DFT results

When ordered RaSr0.5Ca0.5Br4 (C2/m, #12) is calculated with r²SCAN, the atomic volume is 36.5 Å³ per atom.

We ran r²SCAN on ordered CdSe0.25Te0.75 (R-3m, #166) and found that its density of states N(E) averaged over approximately E_F ± 0.2 eV is 0.350 states/eV per atom.

When Ni2CuGa (P4/mmm, #123) (+6.75% shear deformation between [110] and [001]) is calculated with r²SCAN, the density of states N(E) averaged over approximately E_F ± 0.2 eV is 0.325 states/eV per atom, the strain energy E_s is 20.47 meV atom⁻¹ and the shear stress component is 8.501 GPa.

We ran PET-OMat-S (machine-learned potential) on Na3Ba3AsSb2 (P-62m, #189) and found that its bulk elastic modulus is 27 GPa.

We ran MACE-MPA-0+D3(BJ) (machine-learned potential) on Bi3AsS2Se4 (Cm, #8) and found that its wavenumber of the lowest-lying optical phonon at the Brillouin zone centre (negative if imaginary) is -25.49 cm-1.

We ran r²SCAN on SnTaNbS6 (Cm, #8) and found that its atomic volume is 24.3 Å³ per atom.

We ran PET-MAD-S 1.6 (machine-learned potential) on IrIn6 (P4/mmm, #123) (+3% biaxial (110) strain at constant perpendicular cell length) (remark: without LO-TO splitting) and found that its maximum zone-center phonon frequency (no LO-TO splitting) is 152 cm-1.

We ran SOGGA on AgCoP (P4/nmm, #129) and found that its density of states N(E) averaged over approximately E_F ± 0.2 eV is 0.801 states/eV per atom, its electron spin polarization in an energy window around E_F is 15.05 % and its maximum site-projected spin moment is 0.373 Bohr magnetons.

When ordered Zr0.25Ti0.75B (Pmm2, #25) is calculated with LAK, the theoretical band gap is 0.00 eV.

When BeHgMg2Se4 (R3m, #160) is calculated with r²SCAN, the atomic volume is 24.7 Å³ per atom.

When Pb3CdSeTe3 (Amm2) is calculated with PET-OMAD-S (machine-learned potential), the atomic volume is 31.4 Å³ per atom.

When TiPt2S2Se4 (P3m1, #156) is calculated with optB88-vdW, the atomic volume is 21.5 Å³ per atom.

We ran r²SCAN on zinc-blende GaN (F-43m, #216) and found that its E − E_WZ is 7.03 meV atom⁻¹.

When SrCuAgSiSSe3 (P1) (on the lattice of SrCuAgGeSSe3) is calculated with PBEsol (remark: without LO-TO splitting), the maximum zone-center phonon frequency (no LO-TO splitting) is 471 cm-1.

When TiAu2Ga (P63/mmc, #194) is calculated with r²SCAN, the E_f is -0.29 eV per atom.

When HgZn3Se2Te2 (R3m) (+2% uniaxial strain along [1-100]) is calculated with r²SCAN, the strain energy E_s is 1.946 meV atom⁻¹ and the tension-positive uniaxial stress is 1.149 GPa.

When Li2NaInCl6 (R3, #146) ((10-10) biaxial strain, ε = -0.8%) is calculated with r²SCAN, the strain energy E_s is 0.442 meV atom⁻¹ and the mean in-plane stress σ_∥ (positive = tensile) is -0.403 GPa.

When ordered BeZnTe0.5S1.5 (Pm, #6) is calculated with SG4, the low-frequency dielectric constant is 9.0.

When LiZnBO3 (P-1, #2) is calculated with MACE-MPA-0+D3(BJ) (machine-learned potential), the wavenumber of the lowest-lying optical phonon at the Brillouin zone centre (negative if imaginary) is 76.81 cm-1.

When Hf3Mn2Pd (P4/mmm, #123) is calculated with r²SCAN, the atomic volume is 16.3 Å³ per atom.

We ran PBEsol on Pt3Ga (R-3m) and found that its density of states N(E) averaged over approximately E_F ± 0.4 eV is 0.575 states/eV per atom and its highest Γ-point phonon frequency of the simulation cell is 207.8 cm-1.

In the lab, unstrained CaAl2O4 (P21/c) shows a volume of 12.73 Å³/atom (diffraction). We ran PET-OMat-S (machine-learned potential) on CaAl2O4 (P21/m, #11) (under uniaxial strain of -1.2% in the [100] direction) and found that its atomic volume is 10.6 Å³ per atom.

When cubic BaMoO3 (uniaxial ε_[111] = -3%, ε_⊥ = 0) is calculated with r²SCAN, the density of states N(E) averaged over approximately E_F ± 0.2 eV is 0.363 states/eV per atom, the strain energy E_s is 12.38 meV atom⁻¹ and the tension-positive uniaxial stress is -10.36 GPa.

We ran HISS on Tm2In (P63/mmc, #194) (pressure: 4 GPa) (remark: doubtful: the cells may be in different spin or electronic states, so their differences needn't come from the stated change) and found that its density of states N(E) averaged over approximately E_F ± 0.2 eV is 0.160 states/eV per atom, its electron spin polarization in an energy window around E_F is -4.39 % and its maximum site-projected spin moment is 2.003 Bohr magnetons.

When MgPd5 (Cmmm, #65) ((001) biaxial strain, ε = +2.4%) is calculated with HISS, the atomic volume is 15.3 Å³ per atom.

In experiments on AlP (F-43m), the bulk modulus is 95 GPa. We ran PET-OMAD-S (machine-learned potential) on wurtzite AlP (P63mc, #186) and found that its bulk elastic modulus is 82 GPa.

We ran r2SCAN+D3(BJ) on TiPt2S3Se3 (Cm, #8) ((001) biaxial strain, ε = -1.5%) and found that its maximum first-shell S–neighbour separation r_max is 2.507 Å and its strain perpendicular to the (001) plane is 1.631 %.

We ran PBEsol on Ta2CuAl5 (P4/mmm, #123) (remark: without LO-TO splitting) and found that its maximum zone-center phonon frequency (no LO-TO splitting) is 356 cm-1.

When TbRu2B2 (I4/mmm, #139) (under uniaxial strain of -1% in the [110] direction) is calculated with HSEsol, the theoretical band gap is 0.00 eV.

We ran optB88-vdW on Ga2Al2N3As (Pmm2, #25) and found that its atomic volume is 13.9 Å³ per atom.

We ran r²SCAN on Ga5AlAs6 (P3m1, #156) and found that its atomic volume is 22.8 Å³ per atom.

When Ca2Pd2CoNiP4 (C222, #21) is calculated with PBEsol, the density of states N(E) averaged over approximately E_F ± 0.4 eV is 0.535 states/eV per atom, the electron spin polarization in an energy window around E_F is -15.53 %, the Hill-averaged shear modulus G_H is 62.61 GPa, the polycrystalline Young's modulus (Hill) is 161.6 GPa, the highest Γ-point phonon frequency of the simulation cell is 411.0 cm-1 and the maximum site-projected spin moment is 0.788 Bohr magnetons.